Calculated properties

GW (G0W0 from PBE) run on ordered W₀.₅Mo₀.₅S₂ (#187), +3% biaxial strain in the (0001) plane finished: computed energy gap = 0.9 eV [measured: unstrained W0.5Mo0.5S2 (alloy, P63/mmc): band gap 1.4 eV (photoluminescence at ambient conditions)]